Calculated properties

rev-vdW-DF2 gives CdCl2-type NiI2 (R-3m) (remark: open d shells are described poorly without a U; only collinear orders in a small cell were searched) a net magnetic moment per formula unit of 0.00 μB and a largest atomic moment of 1.20 μB. Measurements on it find an ordered moment of 1.6 μB (for Ni, 4.2 K, neutron diffraction).